MnFe2Pt (space group I-4m2), in the unit cell of MoFe2Pt by r2SCAN meta-GGA => calculated band-gap energy 0.00 eV
La3Fe2O3P2 (space group I4/mmm) by DFT (PBEsol) => calculated band-gap energy 0.00 eV
Sn2MgO3 (space group Pmn2_1), (001) in-plane biaxial strain of +1% by r²SCANh => calculated band-gap energy 2.18 eV
N (space group P6_3/mmc) by GW (G0W0 from HSE06) => calculated band-gap energy 13.97 eV [measured: N2 (Pa-3): optical gap 8.5 eV (film, 6 K, VUV absorption)]
Ni12AlSi3 (space group P4/mmm) by HSE12 => calculated band-gap energy 0.00 eV
CaZrN2 (space group P4/nmm) by r²SCANh => calculated band-gap energy 2.61 eV
MgSnCl6 (space group R-3) by DD-PBE0 => calculated band-gap energy 4.61 eV
V2MoO8 (space group Cmm2) by DFT (PBEsol) => calculated band-gap energy 0.70 eV
NbIrCuAl (space group F-43m) by BEEF-vdW (remark: doubtful: the gap is so narrow that the bands may be crossed or inverted) => calculated band-gap energy 0.03 eV
C10H6Cl2N2S2 (space group P-1), at 4 GPa by DFT-LDA => calculated band-gap energy 2.12 eV
La4OsRhFe2Si8 (space group Cm) by HSE06 hybrid DFT => calculated band-gap energy 0.00 eV
C40 VSi2 (space group P6_222), uniaxial strain ∥ [0001]: -2% by TPSS => calculated band-gap energy 0.00 eV [measured: unstrained VSi2 (P6222): band gap 0 eV (a metal, no gap)]
Cs2ScCl5 (space group P4/mmm) by MS0 => calculated band-gap energy 4.25 eV
Ni2AuIn (space group Fm-3m) by LAK => calculated band-gap energy 0.00 eV
NaBaLaBr6 (space group P3), (0001) in-plane biaxial strain of +1% by M08-HX => calculated band-gap energy 7.10 eV
K2HgSiSSe3 (space group Cm) by r²SCANh => calculated band-gap energy 1.50 eV